First-principles data

L12 FeCu3 by GGA-PBE (remark: not the ground state) => magnetic moment per atom 0.66 μ_B/atom
In3Ga2NSb4 (R3m, No. 160) by GGA-PBE => volume 29.6 Å³ per atom
CsCdAs3O6 (R3, No. 146) by GGA-PBEsol => ΔEf -1.25 eV per atom
GeSi5N8 (Pm, No. 6), (001) in-plane biaxial strain of +1.5%, no out-of-plane cell relaxation by GGA-PBE => average nearest-neighbour interatomic distance 1.764 Å, min. N–1NN distance 1.735 Å, longest N bond length in the first coordination shell 1.865 Å
trigonal K2GeF6, under uniaxial strain of +0.5% in the [0001] direction by GGA-PBEsol => unit cell dimension a 5.624 Å, cell length c 4.666 Å, crystallographic density Dx 3.440 g/cm3, average nearest-neighbour interatomic distance 2.046 Å, min. F–1NN distance 1.820 Å, longest F bond length in the first coordination shell 1.820 Å [experiment: unstrained K2GeF6 (P-3m1): a = 5.62, c = 4.65 Å (Debye-Scherrer X-ray powder diffraction), density 3.32 g/cm³]
copper indium gallium selenide Cu2InGaSe4 (I-4, No. 82), -0.75% biaxial strain parallel to (110) by PET-OMAD-S+D3(BJ) (machine-learned potential) => volume 21.8 Å³ per atom
Zr3CN2 (P-3m1, No. 164) by GGA-PBE => ρλ along the c-axis 9.091 10⁻¹⁶ Ω m²
vanadium telluride V2Te3 (R-3, No. 148), (0001) in-plane biaxial strain of +2%, no out-of-plane cell relaxation by GGA-PBEsol => magnetic moment per atom 0.81 μ_B/atom
magnesium hafnium nitride Mg4HfN4 (P-43m, No. 215) by HSEsol => calculated direct band gap 3.913 eV
Sn4SeTe3 (R-3m, No. 166) by PET-MAD-S 1.6 (machine-learned potential) => volume 31.2 Å³ per atom
AlBN2 (Pmm2), at 3 GPa by r2SCAN+rVV10 => me* 0.48 m₀
cubic PbTiO3 (Pm-3m) by HSE => calculated direct band gap 2.778 eV
tungsten molybdenum oxide W2MoO9 (Cmmm, No. 65) by PET-MAD-S 1.6 (machine-learned potential) => Hill shear modulus 110.6 GPa, Hill Young's modulus EH 271.9 GPa
Y2GeSiO7 (Cm, No. 8), -0.5% biaxial strain parallel to (010) by GGA-PBE => volume 13.8 Å³ per atom
Na2Sb4O11 (R-3c, No. 167), +2% biaxial strain parallel to (10-10) by GGA-PBEsol => strain energy 6.483 meV atom⁻¹, mean in-plane stress σ∥ (positive = tensile) 4.326 GPa
Nb2Mo2S5Se3, sheet by GGA-PBE => unit cell dimension a 3.327 Å, lattice parameter b 11.51 Å, average nearest-neighbour interatomic distance 2.463 Å, thickness excluding van der Waals radii 3.472 Å, min. Mo–1NN distance 2.414 Å, longest Mo bond length in the first coordination shell 2.569 Å
GaAlP2 (P3m1), +0.75% uniaxial strain along [11-20] by MS2 => volume 20.7 Å³ per atom
strontium zirconium ruthenium oxide Sr2ZrRuO6 (I4/m, No. 87) by LDA => D(E) averaged from about 0.4 eV below to about 0.4 eV above EF 0.347 states/eV per atom, spin polarization near EF -40.74 %, highest spin moment of any atom 1.348 Bohr magnetons
rock-salt NbN by LDA => D(E) averaged from about 0.2 eV below to about 0.2 eV above EF 0.464 states/eV per atom
intermetallic TaNb2Ru9 (P-3m1, No. 164), (10-10) in-plane biaxial strain of -2.4%, no out-of-plane cell relaxation by GGA-PBEsol => D(E) averaged from about 0.4 eV below to about 0.4 eV above EF 1.029 states/eV per atom, strain energy 40.61 meV atom⁻¹, mean in-plane stress σ∥ (positive = tensile) -19.75 GPa
zirconium titanium nitride ZrTiN2 (P4/mmm, No. 123), +0.75% biaxial strain parallel to (100) by GGA-PBEsol => volume 10.8 Å³ per atom
fluorite-type SiO2 (Fm-3m) by PBE+D3 (remark: doubtful: it includes the strain energy of another functional's geometry) => ΔEf -1.64 eV per atom [experiment: SiO2 (phase not stated): formation enthalpy -910.9 kJ/mol (298 K)]
delafossite CuYO2 (R-3m, No. 166), strained +6.75% in shear between [0001] and [1-100] by GGA-PBEsol (remark: doubtful) => hole effective mass mh* harmonically averaged over directions 1.623 m₀
Hf2Zr3CN4 (R-3m, No. 166), -0.5% biaxial strain parallel to (0001) by GGA-PBEsol => D(E) averaged from about 0.2 eV below to about 0.2 eV above EF 0.316 states/eV per atom, strain energy 0.937 meV atom⁻¹, mean in-plane stress σ∥ (positive = tensile) -2.384 GPa